- hexagonal Al<sub>3</sub>Zr<sub>4</sub> (P6/mmm): r²SCAN theoretical VBM–CBM gap 0.0 eV [expt.: band gap 0 eV (metallic, no gap)]
- SnHgP2Se6 (P-1): r²SCANh theoretical VBM–CBM gap 2.1 eV
- trigonal Hf<sub>2</sub>CN<sub>4</sub> (P-3m1): r²SCAN theoretical VBM–CBM gap 2.8 eV
- KAu3S2 (P-3m1): r²SCANh theoretical VBM–CBM gap 2.6 eV
- monoclinic TiLi<sub>2</sub>Te<sub>3</sub> (C2/m): r²SCAN theoretical VBM–CBM gap 0.2 eV
- La2O2Se (P-3m1): r²SCAN theoretical VBM–CBM gap 2.8 eV
- monoclinic TaNaOCl<sub>4</sub> (C2): HSE theoretical VBM–CBM gap 4.0 eV
- rhombohedral Ga<sub>2</sub>MgO<sub>4</sub> (R-3m): HSE theoretical VBM–CBM gap 3.0 eV
- RbBi(IO$_3$)$_4$ (Cc): HSE theoretical VBM–CBM gap 4.5 eV
- cubic AlPt<sub>7</sub> (Fm-3m): r²SCAN theoretical VBM–CBM gap 0.0 eV
- NiSi3P4 (I-42m): r²SCAN theoretical VBM–CBM gap 0.4 eV
- orthorhombic TiO<sub>2</sub> (Pnnm): r²SCAN theoretical VBM–CBM gap 2.7 eV [expt.: TiO2 (phase not stated): band gap 3.01 eV]
- tetragonal Bi<sub>2</sub>PdRuTh<sub>2</sub> (P-4m2): HSE theoretical VBM–CBM gap 0.6 eV
- SrTeS2 (P-421m): HSE theoretical VBM–CBM gap 2.0 eV
- monoclinic W<sub>2</sub>Ba<sub>3</sub>O<sub>9</sub> (Cm): r²SCAN theoretical VBM–CBM gap 3.3 eV
- orthorhombic BiSeI (Pnma): HSE theoretical VBM–CBM gap 2.1 eV [expt.: band gap 1.29 eV (powder, diffuse reflectance)]
- tetragonal Sr<sub>4</sub>As<sub>2</sub>O (I4/mmm): HSE theoretical VBM–CBM gap 1.8 eV
- Cs4BeSb2 (R-3m): HSE theoretical VBM–CBM gap 1.7 eV
- triclinic TaTlI<sub>2</sub>Cl<sub>6</sub> (P-1): HSE theoretical VBM–CBM gap 2.1 eV
- orthorhombic ZnBa<sub>2</sub>P<sub>2</sub> (Ibam): HSE theoretical VBM–CBM gap 1.3 eV
- monoclinic VAlO<sub>4</sub> (Cc): r²SCAN theoretical VBM–CBM gap 3.8 eV
- orthorhombic In<sub>3</sub>AsSe<sub>3</sub> (Pmm2): r²SCANh theoretical VBM–CBM gap 1.1 eV
- rhombohedral CeLi<sub>4</sub>Ge<sub>2</sub> (R-3m): r²SCAN+rVV10 theoretical VBM–CBM gap 0.3 eV
- elpasolite AlLiK<sub>2</sub>F<sub>6</sub>: DD-r²SCANH theoretical VBM–CBM gap 14.3 eV